Computed values

GW (G0W0@PBE) run on Na2KSb (Fm-3m, cubic) finished: computed minimum direct band gap = 1.669 eV; vs measured: band gap = 1.0 eV (cubic, p-type photocathode)
HSE run on chalcopyrite CdGeP2, under biaxial strain of -2% in the (110) plane finished: computed minimum direct band gap = 1.805 eV, strain energy = 8.324 meV per atom, mean in-plane normal stress in the tension-positive convention = -2.994 GPa; vs measured: unstrained CdGeP2 (I-42d): band gap = 1.72 eV
DD-r2SCANH run on NbAu3Se2Te2 (Cmm2, orthorhombic) finished: computed minimum direct band gap = 1.944 eV
DD-r2SCANH run on ordered In0.25Ga0.25Al0.5Sb (Cm, monoclinic) finished: computed minimum direct band gap = 1.048 eV
HSE run on ordered In0.5Al0.5P (Pmm2, orthorhombic) finished: computed minimum direct band gap = 2.194 eV; vs measured: In0.5Al0.5P (alloy, F-43m): smallest direct gap = 2.61 eV (film, 6e+17 carriers per cm³, p-type cladding layer in laser structure, photoreflectance)
HSE run on Ga2GeTe (I-42d), +3% biaxial strain in the (001) plane, other dimensions held finished: computed minimum direct band gap = 0.531 eV, strain energy = 16.77 meV per atom, mean in-plane normal stress in the tension-positive convention = 3.119 GPa
LDA run on GeSi3 (P-4m2) finished: computed minimum direct band gap = 0.503 eV
HSE run on cotunnite (PbCl2) (Pnma, orthorhombic) finished: computed minimum direct band gap = 4.990 eV; vs measured: band gap = 4.86 eV (orthorhombic, 5 K, from n=1 and n=2 excitons, assumed hydrogenic, exciton series)
HISS run on VGaO4 (I4_1/a, tetragonal) finished: computed minimum direct band gap = 5.497 eV, G_Hill = 29.09 GPa, Young's modulus (Voigt–Reuss–Hill average) = 71.79 GPa, c11 = 185.7 GPa, c12 = 111.9 GPa, c13 = 23.17 GPa
MN12-SX run on Ga2Ru (Fddd, orthorhombic), under biaxial strain of +1% in the (100) plane finished: computed minimum direct band gap = 1.511 eV
GGA-PBEsol run on SiO2 (P6_322, hexagonal), under +3.38% shear between [11-20] and [1-100] finished: computed minimum direct band gap = 5.569 eV; vs measured: unstrained SiO2 (P42/mnm): optical gap = 8.75 eV (single crystal, 290 K, optical absorption threshold)
LDA run on Ba2SrS3 (P-3m1) finished: computed minimum direct band gap = 2.121 eV